PBEsol predicts that TaMoRh2 (P4/mmm) (at a pressure of 2.5 GPa) has a density of electronic states g(E) within roughly 0.4 eV on either side of the Fermi level of 0.702 states/eV per atom.
TPSS gives AgCu2GaS4 (Pmn2_1) ([001] axis strained by -3%, remaining dimensions unchanged) a density of electronic states g(E) within roughly 0.4 eV on either side of the Fermi level of 0.661 states/eV per atom.
HSE06 gives Nb2SSeTe2 (P3m1) ((0001) biaxial strain, ε∥ = +1%, ε⊥ = 0) a density of electronic states g(E) within roughly 0.4 eV on either side of the Fermi level of 0.653 states/eV per atom.
v2-sregTM predicts that CuCPS (Cm) has a density of electronic states g(E) within roughly 0.4 eV on either side of the Fermi level of 0.131 states/eV per atom.
PBEsol predicts that YPdAu4 (Cmcm) has a density of electronic states g(E) within roughly 0.4 eV on either side of the Fermi level of 0.332 states/eV per atom, a Hill-averaged shear modulus GH of 28.82 GPa, a Hill-averaged Young's modulus of 81.15 GPa, a total-energy difference E − E_R3m of 12.75 meV per atom, a Hill-averaged Poisson ratio of 0.408 and a longitudinal wave speed cL in a polycrystal of 3.504 km s⁻¹.
HSE06+D3(BJ) predicts that Cu2SnTe3 (P2_1/m) has a density of electronic states g(E) within roughly 0.4 eV on either side of the Fermi level of 0.339 states/eV per atom.
r2SCAN predicts that Hf2IrPdSi2 (Pmn2_1) has a density of electronic states g(E) within roughly 0.4 eV on either side of the Fermi level of 0.473 states/eV per atom and a total energy with respect to the P21/c-ordered phase of 8.584 meV per atom.
HSE06 predicts that BaCaCu8P4 (C2/m) (+0.75% biaxial strain in the (100) plane) has a density of electronic states g(E) within roughly 0.4 eV on either side of the Fermi level of 0.242 states/eV per atom.
r2SCAN predicts that AlInBi4Se8 (P2/m) (uniaxial strain ε = +2% along [100]) has a density of electronic states g(E) within roughly 0.4 eV on either side of the Fermi level of 0.356 states/eV per atom, a strain energy Es of 1.169 meV per atom and a tension-positive uniaxial stress of 0.620 GPa.
HSE06 gives CoIrPt4Al8 (C2/m) ((010) biaxial strain, ε∥ = -2.4%, ε⊥ = 0) a density of electronic states g(E) within roughly 0.4 eV on either side of the Fermi level of 0.124 states/eV per atom, a strain energy Es of 24.04 meV per atom and an average in-plane normal stress (+ tensile, − compressive) of -11.53 GPa.
PBEsol gives SrCd2YTe4 (Imma) (Imma order with 46% unlike pairs) (remark: doubtful: the average over energy may be far from the value at the Fermi level itself, and can even change the other way) a density of electronic states g(E) within roughly 0.4 eV on either side of the Fermi level of 0.411 states/eV per atom.
rev-vdW-DF2 gives TiHfZrTaSe8 (Cm) (at a pressure of 1 GPa) a density of electronic states g(E) within roughly 0.4 eV on either side of the Fermi level of 0.366 states/eV per atom.
AM05 predicts that HfRh (Pmma) has a density of electronic states g(E) within roughly 0.4 eV on either side of the Fermi level of 0.817 states/eV per atom.
r2SCAN gives Fe2AlB2 (Cmmm) (spins up-up-down) a density of electronic states g(E) within roughly 0.4 eV on either side of the Fermi level of 0.392 states/eV per atom, a DOS spin polarization near EF of 8.60 % and a maximum spin magnetic moment on a single atom of 1.681 μ_B. When Fe2AlB2 (Cmmm) is measured, the ordered moment is 1.22 μB (for Fe, 5 K, SQUID saturation magnetization per Fe atom).
PBEsol predicts that Mn2Ga5 (P4/mbm) (at 12 GPa) has a density of electronic states g(E) within roughly 0.4 eV on either side of the Fermi level of 0.461 states/eV per atom, a DOS spin polarization near EF of -20.57 % and a maximum spin magnetic moment on a single atom of 1.851 μ_B. Experimentally, Mn2Ga5 (P4/mbm) at ambient pressure has an ordered moment of 1.777 μB (for Mn, neutron diffraction).
PBEsol predicts that Ti6Co4Si3Ge3 (Amm2) (in the unit cell of Hf6Co4Si3Ge3) has a density of electronic states g(E) within roughly 0.4 eV on either side of the Fermi level of 0.900 states/eV per atom.
MS0 predicts that Zr2TiCrS8 (P-3m1) has a density of electronic states g(E) within roughly 0.4 eV on either side of the Fermi level of 0.203 states/eV per atom, a DOS spin polarization near EF of 52.66 % and a maximum spin magnetic moment on a single atom of 2.789 μ_B.
r2SCAN predicts that Mo3Al2C (P4132) (+1.6% uniaxial strain along [111]) has a density of electronic states g(E) within roughly 0.4 eV on either side of the Fermi level of 0.633 states/eV per atom, a strain energy Es of 3.076 meV per atom and a tension-positive uniaxial stress of 4.974 GPa.
GAM gives Sc3IrRhGa (I4/mmm) a density of electronic states g(E) within roughly 0.4 eV on either side of the Fermi level of 0.492 states/eV per atom.
rVV10 gives HfTiTe4 (Imma) a density of electronic states g(E) within roughly 0.4 eV on either side of the Fermi level of 0.453 states/eV per atom and a total-energy difference E − E_P2/c of 28.78 meV per atom.
r2SCAN gives Ba2SrY3Ag3Ga3 (Imm2) a density of electronic states g(E) within roughly 0.4 eV on either side of the Fermi level of 0.647 states/eV per atom.
HSE06 gives Sn2SbTe2Se (Pm) a density of electronic states g(E) within roughly 0.4 eV on either side of the Fermi level of 0.182 states/eV per atom.
r²SCAN+D3(BJ) gives C14H8AuSb6O2 (P-1) (at a pressure of 3 GPa) a density of electronic states g(E) within roughly 0.4 eV on either side of the Fermi level of 0.091 states/eV per atom.
TPSS gives TaSn2PtS8 (P2/m) a density of electronic states g(E) within roughly 0.4 eV on either side of the Fermi level of 0.235 states/eV per atom.
r2SCAN gives HfTi3Se8 (C2/m) ((001) in-plane biaxial strain of -0.75%) (remark: doubtful: the average over energy may be far from the value at the Fermi level itself, and can even change the other way) a density of electronic states g(E) within roughly 0.4 eV on either side of the Fermi level of 0.195 states/eV per atom.
r2SCAN gives SrSn2 (C2/m) a density of electronic states g(E) within roughly 0.4 eV on either side of the Fermi level of 0.113 states/eV per atom.
r2SCAN predicts that Co3AuSn2 (P-3m1) (ferromagnetic (11-20) sheets with alternating magnetization) has a density of electronic states g(E) within roughly 0.4 eV on either side of the Fermi level of 0.715 states/eV per atom and a maximum spin magnetic moment on a single atom of 1.121 μ_B.
vdW-DF2 predicts that Pd10Au2SeS (I4/mmm) has a density of electronic states g(E) within roughly 0.4 eV on either side of the Fermi level of 0.639 states/eV per atom.
PBEsol predicts that WSi2 (Pnma) (+0.8% biaxial strain in the (001) plane) has a density of electronic states g(E) within roughly 0.4 eV on either side of the Fermi level of 0.105 states/eV per atom, a strain energy Es of 2.472 meV per atom and an average in-plane normal stress (+ tensile, − compressive) of 3.484 GPa.
WC gives ZrCr6Ge6 (P6/mmm) a density of electronic states g(E) within roughly 0.4 eV on either side of the Fermi level of 0.851 states/eV per atom.
PBEsol+SOC gives Ag4Fe2Sn2Se7S (Pm) (at a pressure of 4 GPa) a density of electronic states g(E) within roughly 0.4 eV on either side of the Fermi level of 0.383 states/eV per atom, a maximum spin magnetic moment on a single atom of 3.081 μ_B and a magnitude of the largest atomic orbital magnetic moment of 0.107 μ_B.
r²SCAN+D3(BJ) gives TaSeS (P-3m1) (in the unit cell of ZrSeS) a density of electronic states g(E) within roughly 0.4 eV on either side of the Fermi level of 0.701 states/eV per atom.